## half-Heusler ScNiSb
PET-OMat-S (machine-learned potential) results
κl,avg (300 K): 12.39 W/m-K
directionally averaged lattice thermal conductivity at 300 K without isotope scattering: 12.76 W/m-K
measured: thermal conductivity = 8.1 W/(m K) (295 K, measured total)